First-principles data

MACE-MPA-0 (machine-learned potential) run on CsI6RbSn (P4_2/mmc, No. 131) finished: volume per atom = 47 Å³/atom
GGA-PBE run on Al3C5Zr3 (P6_3/mmc, No. 194) finished: volume per atom = 12 Å³/atom
GFN1-xTB (tight binding) run on TiO2-II (Pbcn), -1% uniaxial strain along [010] finished: volume per atom = 9 Å³/atom [experiment: unstrained TiO2 (P42/mnm): volume = 10.41 Å³/atom (diffraction)]
PET-OMat-S (machine-learned potential) run on Y2FeAl3 (R-3m) finished: volume per atom = 19 Å³/atom
PET-OMat-S (machine-learned potential) run on HfO4Sn (Cmmm, No. 65) finished: volume per atom = 13 Å³/atom
GGA-PBEsol run on Au3Cu3InSn5 (P3m1, No. 156) finished: volume per atom = 20 Å³/atom
GFN1-xTB (tight binding) run on hexagonal graphite (carbon), +1% biaxial strain in the (0001) plane finished: volume per atom = 9 Å³/atom [experiment: unstrained C (P63/mmc): volume = 8.82 Å³/atom (diffraction)]
PET-MAD-S 1.6+D3(BJ) (machine-learned potential) run on CsCuNa2Se2 (P4mm, No. 99) finished: volume per atom = 30 Å³/atom
PBE+D3(BJ) run on S2Se6VW3 (Pm, No. 6) finished: volume per atom = 19 Å³/atom
PET-OMat-S (machine-learned potential) run on Cs2F6MnNa (Fm-3m, No. 225) finished: volume per atom = 17 Å³/atom
GGA-PBEsol run on BiLi2NbO6 (R-3, No. 148) finished: volume per atom = 11 Å³/atom
GGA-PBE run on GaAlO3 (R32) finished: volume per atom = 9 Å³/atom
SevenNet-0 (machine-learned potential) run on ZrSiO4 (zirconium silicate) (P6_3mc, No. 186), +3% biaxial strain in the (0001) plane finished: volume per atom = 24 Å³/atom [experiment: unstrained ZrSiO4 (I41/amd): volume = 10.86 Å³/atom (diffraction)]
GGA-PBE run on gamma-cobalt orthosilicate, +1% uniaxial strain along [001] finished: volume per atom = 10 Å³/atom [experiment: unstrained Co2SiO4 (Pnma): volume = 10.57 Å³/atom (diffraction)]
GGA-PBE run on TiSnS4 (I-4m2) finished: volume per atom = 24 Å³/atom
SevenNet-l3i5 (machine-learned potential) run on AlAs3Ga2 (Imm2, No. 44), +1% biaxial strain in the (001) plane finished: volume per atom = 24 Å³/atom